{"formula": "hawleyite (cadmium(II) sulfide)", "xc": "SevenNet-0 (machine-learned potential)", "remark": "doubtful: it includes the strain energy of another functional's geometry", "heat of formation [eV atom⁻¹]": -0.63, "experimental value": "formation enthalpy = -0.7651 eV/atom (powder, 298 K, oxide melt drop solution calorimetry)"}
{"formula": "iron platinum (FePt)", "sg": "R-3m, no. 166", "xc": "PBE", "remark": "doubtful: it includes the strain energy of another functional's geometry", "heat of formation [eV atom⁻¹]": -0.12, "experimental value": "FePt (P4/mmm): formation enthalpy = -46 kJ/mol (high-temperature direct synthesis calorimetry)"}
{"formula": "La3AlO6", "sg": "Pm, no. 6", "xc": "LDA", "remark": "doubtful: it includes the strain energy of another functional's geometry", "heat of formation [eV atom⁻¹]": -3.57}
{"formula": "Rb4TiSe4", "sg": "P-43m", "xc": "MACE-MPA-0 (machine-learned potential)", "heat of formation [eV atom⁻¹]": -1.19}
{"formula": "Pb3Hf2O7", "sg": "I4/mmm, no. 139", "xc": "WC", "remark": "doubtful: it includes the strain energy of another functional's geometry", "heat of formation [eV atom⁻¹]": -2.30}
{"formula": "BaPbPBr", "sg": "Pmm2", "xc": "PBEsol+D3(BJ)", "heat of formation [eV atom⁻¹]": -0.74}
{"formula": "Ta3CN2", "sg": "P-3m1, no. 164", "xc": "MACE-MPA-0 (machine-learned potential)", "heat of formation [eV atom⁻¹]": -0.78}
{"formula": "ZrHf2S4Se2", "sg": "P3m1, no. 156", "xc": "PET-OMat-S+D3(BJ) (machine-learned potential)", "heat of formation [eV atom⁻¹]": -1.58}
{"formula": "WMo3Se4Te4", "sg": "Imm2, no. 44", "xc": "PBE", "remark": "doubtful: it includes the strain energy of another functional's geometry", "heat of formation [eV atom⁻¹]": -0.42}
{"formula": "MgMnO2", "sg": "Cm, no. 8", "xc": "PBE", "heat of formation [eV atom⁻¹]": -2.03}
{"formula": "Al4AsSb3", "sg": "I-42m, no. 121", "xc": "PET-OMAD-S (machine-learned potential)", "heat of formation [eV atom⁻¹]": -0.19}
{"formula": "VGeSi", "sg": "F222, no. 22", "xc": "PBE", "remark": "doubtful: it includes the strain energy of another functional's geometry", "heat of formation [eV atom⁻¹]": -0.25}
{"formula": "Hf2TiSe6", "sg": "P-3m1, no. 164", "xc": "PBE+D3(BJ)", "heat of formation [eV atom⁻¹]": -1.24}
{"formula": "aluminium antimonide (AlSb)", "sg": "P4/nmm, no. 129", "xc": "r2SCAN", "remark": "doubtful: it includes the strain energy of another functional's geometry", "heat of formation [eV atom⁻¹]": 0.25, "experimental value": "AlSb (F-43m): formation enthalpy = -50.2 kJ/mol"}
{"formula": "Mg2Cu3O5", "sg": "Imm2, no. 44", "xc": "PBEsol", "heat of formation [eV atom⁻¹]": -1.33}
{"formula": "rhombohedral perovskite BiAlO3", "xc": "PW91", "heat of formation [eV atom⁻¹]": -2.11}
{"formula": "HfMoC", "sg": "P3m1, no. 156", "xc": "revPBE", "heat of formation [eV atom⁻¹]": -0.45}
{"formula": "MgAgZnSb", "sg": "F-43m, no. 216", "xc": "SevenNet-l3i5 (machine-learned potential)", "heat of formation [eV atom⁻¹]": 0.03}
{"formula": "CoCu", "sg": "P-6m2", "xc": "LDA", "heat of formation [eV atom⁻¹]": 0.16}
{"formula": "Ag2CuIn", "sg": "Pmn2_1, no. 31", "xc": "PBE+D3", "heat of formation [eV atom⁻¹]": -0.09}
{"formula": "KRbVF6", "sg": "F-43m, no. 216", "xc": "PBEsol", "heat of formation [eV atom⁻¹]": -2.89}
{"formula": "W3Re", "sg": "P2/m, no. 10", "xc": "PBEsol", "heat of formation [eV atom⁻¹]": 0.06}
{"formula": "hafnium dioxide (HfO2)", "sg": "I4_1/amd, no. 141", "xc": "r2SCAN", "heat of formation [eV atom⁻¹]": -3.53, "experimental value": "HfO2 (phase not stated): formation enthalpy = -3.94 eV/atom (298 K)"}
{"formula": "Mo2S3Se", "sg": "P-3m1, no. 164", "xc": "LDA", "remark": "doubtful: it includes the strain energy of another functional's geometry", "heat of formation [eV atom⁻¹]": -0.99}